Computed values

Crystal	Symmetry	System	Theory	Remark	Result	measured
PbMgS₂	R3̄m, no. 166	-	HSE	-	calculated Eg 1.39 eV	-
ordered Hg₀.₇₅Zn₀.₂₅S₀.₅Te₀.₅	Pmm2, no. 25	(001) biaxial strain, ε = -2.4%	r²SCAN+D3(BJ)	-	V/N 27.8 A^3/atom	-
antimonselite (Sb₂Se₃)	-	uniaxially strained by +2% along [001]	rVV10	without LO-TO splitting	highest optical phonon frequency at Γ 207 cm^-1	Sb2Se3 (Pnma): highest zone-centre phonon 213 cm⁻¹ (at 300 K, by Raman spectroscopy, on a single crystal)
Ba₂CdB₂O₆	C2/m, no. 12	-	r²SCAN+D3(BJ)-ATM	-	lowest optical phonon frequency at Γ (imaginary shown as negative) 84.86 cm^-1; average ε∞ 3.378; zero-frequency electronic refractive index (directional average) 1.838	-
Cs₂AlVTe₄	C2, no. 5	-	HSE12s	-	calculated Eg 2.08 eV	-
β-SiC	-	-	r²SCAN	-	isotropic aggregate VP 12.45 km/s; transverse sound velocity vt of the polycrystalline aggregate 7.963 km/s; Debye temperature (elastic) 1196 K	longitudinal speed of sound 11.2 km/s (cubic), Debye temperature 1200 K (3C, 300 K); SiC (phase not stated): transverse speed of sound 7.57 km/s (typical polycrystalline ceramic, density 3.16 g/cm3)
Ca4AlAs	P4/mmm	-	GGA-PBEsol	doubtful	phonon-limited in-plane resistivity ρab at 300 K 82.48 micro-ohm cm; phonon contribution to the c-axis resistivity at 300 K 105.3 micro-ohm cm; λep 0.204; electron MFP at 300 K 6.386 nm	-
Ba₆Bi₃IBr₂	C2/m, no. 12	-	TASK	doubtful	me* 0.45 m_0	-
BaAs₂B₂O₇	R32, no. 155	-	PET-OMAD-S (machine-learned potential)	-	lowest optical phonon frequency at Γ (imaginary shown as negative) 75.71 cm^-1	-
Pb3SnSe4	C2/m	-	LAK	-	calculated Eg^dir 0.837 eV	-
HfW₄VN₆	P3m1, no. 156	-	HSE	not the ground state; doubtful	average DOS within approximately ±0.4 eV of the Fermi level 0.449 states/eV per atom	-
CsK₂Au₃Br₆	C2/m, no. 12	-	GGA-PBEsol	doubtful	hole effective mass mh* harmonically averaged over directions 1.799 m_0	-
MgIn2ZnF6	Fm-3m	-	AM05+U	-	calculated Eg 2.72 eV	-
RuPt	Pmmn, no. 59	-	PBEsol+DMFT	-	largest lasting magnetic moment of any d shell in the paramagnetic regime 0.114 Bohr magnetons; largest unscreened (instantaneous) d-shell local moment 1.601 Bohr magnetons; quasiparticle mass renormalization 1.134	-
Li6PO5Br	F-43m	-	SOGGA	-	lowest optical phonon frequency at Γ (imaginary shown as negative) 82.17 cm^-1; average ε∞ 2.955; zero-frequency electronic refractive index (directional average) 1.719; birefringence (ne − no) 0.000	-
FeS	P6₃/mmc, no. 194	-	rSCAN	-	calculated Eg 0.00 eV	FeS (hexagonal troilite, P-62c): band gap 0.04 eV
PtAu	Pmmn, no. 59	-	DFT-LDA	-	V/N 15.8 A^3/atom	-
V₄Ta	R3̄m, no. 166	-	PET-MAD-S 1.6 (machine-learned potential)	-	elastic stiffness constant C44 43.78 GPa; Poisson's ratio νH in the Hill approximation 0.394; isotropic aggregate VP 4.712 km/s; transverse sound velocity vt of the polycrystalline aggregate 1.971 km/s; Debye temperature (elastic) 271.9 K	-
ZrHfMo	P3m1, no. 156	-	PET-OMAD-S (machine-learned potential)	-	G_Hill 32.81 GPa; Young's modulus (Voigt–Reuss–Hill average) 90.38 GPa; elastic stiffness constant C11 170.8 GPa; elastic stiffness constant C12 132.1 GPa; elastic stiffness constant C13 90.72 GPa; elastic stiffness constant C33 152.5 GPa	-
RaSr₂Se₃	P3̄m1, no. 164	(112̄0) biaxial strain, ε = -1%	HSE	-	calculated Eg 2.92 eV	-
Mg₂NiAu₄	I4/mmm, no. 139	-	r²SCAN	-	phonon-limited in-plane resistivity ρab at 300 K 15.26 micro-ohm cm; phonon contribution to the c-axis resistivity at 300 K 21.93 micro-ohm cm; λep 0.225; electron MFP at 300 K 14.59 nm	-
Sc₃Sb₂Se	Immm, no. 71	uniaxially strained by -2.4% along [100]	r²SCAN	without LO-TO splitting	highest optical phonon frequency at Γ 245 cm^-1	-
Ca₂SrO₃	P3̄m1, no. 164	-	DFT-LDA	-	Debye temperature (elastic) 581.2 K	-
OsBi₂	Pnnm, no. 58	-	GGA-PBEsol	-	lowest optical phonon frequency at Γ (imaginary shown as negative) 64.37 cm^-1	-
Co₃Zn	P4/mmm, no. 123	-	GGA-PBEsol	-	net magnetic moment μ 1.09 μB/atom	-
Sn2PbSi	P-6m2	on the lattice of Sn2GeSi	HSE	-	calculated Eg 0.00 eV	-
ordered Ta₀.₅Nb₀.₅Co₃Al₂	I4/mmm, no. 139	-	optB88-vdW	-	formation enthalpy -0.49 eV atom⁻¹	-
ordered GaP₀.₆As₀.₄	Imm2, no. 44	-	HSE	-	calculated Eg^dir 2.192 eV	GaP0.6As0.4 (alloy, F-43m): smallest direct gap 2.16 eV (polycrystal, 1e+17 carriers per cm³, 300 K, electroreflectance)
SrIn2O4	Cmcm	-	r²SCAN+D3(BJ)-ATM	-	average ε∞ 4.300; zero-frequency electronic refractive index (directional average) 2.074	-
Sn₂Ge₃C	P3m1, no. 156	-	GGA-PBEsol	-	V/N 22.3 A^3/atom	-
NiZn₂Si	I4̄m2, no. 119	-	GGA-PBEsol	-	formation enthalpy -0.09 eV atom⁻¹	-
HfRuAl₂	F4̄3m, no. 216	-	HSE	-	calculated Eg^dir 0.530 eV	-